RPA run on rock-salt YbS [Fm-3m], using the r²SCAN-relaxed structure finished: bulk modulus K = 67 GPa; vs observed: bulk modulus = 72 GPa (298 K)
vdW-DF-cx run on galenobismutite (PbBi₂S₄) finished: heat of formation = -0.48 eV/atom
B3LYP run on tetragonal PtHg [P4/mmm] finished: lattice parameter along the a axis = 3.068 Å, lattice parameter c = 3.976 Å; vs observed: a = 2.971, c = 3.825 Å (diffraction)
r2SCANh run on KCu4AsS4 [P21], on the r2SCAN structure finished: calculated band gap = 2.08 eV
revPBE run on LuPd3 [Pm-3m] finished: heat of formation = -0.86 eV/atom
optB86b-vdW run on monoclinic CdSiO₃ finished: heat of formation = -2.24 eV/atom; vs observed: formation enthalpy = -1189 kJ/mol (monoclinic, 298 K)
r2SCAN+D4 run on ZnSe finished: bulk modulus K = 67 GPa; vs observed: bulk modulus = 59.5 GPa
MS2 run on rutile FeF2 [P42/mnm] (remark: in its own antiferromagnetic order) finished: net magnetic moment μ = 0.00 Bohr magnetons per atom; vs observed: FeF2 (amorphous): saturation moment per atom = 1.3 μB (film, approximate; saturated at high field, below 21 K, magnetization)
G₀W₀@r2SCAN, plus r2SCAN's shift by spin-orbit coupling run on spinel Sn3N4 [Fd-3m], on the r2SCAN structure finished: calculated smallest valence-to-conduction band separation at the same k-point = 1.58 eV; vs observed: band gap = 1.6 eV (powder, soft X-ray absorption and emission spectroscopy)
B3LYP run on PrNi5 [P6/mmm] (remark: 4f moments left out) finished: spin moment per Ni atom = 0.77 μB
DFT (PBEsol) run on δ-NbNi₃ finished: heat of formation = -0.33 eV/atom; vs observed: formation enthalpy = -130 kJ/mol (give or take 0.049, by calorimetry)
DFT (r2SCAN) run on orthorhombic Cs₂AgF₄ [Cmce] finished: heat of formation = -2.32 eV/atom